Calculated properties

intermetallic Ni2GaBi in Pmn21 by MACE-MPA-0 (machine-learned potential) → volume per atom 16.2 A^3/atom
niobium oxide (Nb2O5) in Pmmn by DFT (r2SCAN) → volume per atom 14.0 A^3/atom [measured: Nb2O5 (C2/c): volume 11.91 Å³/atom (diffraction)]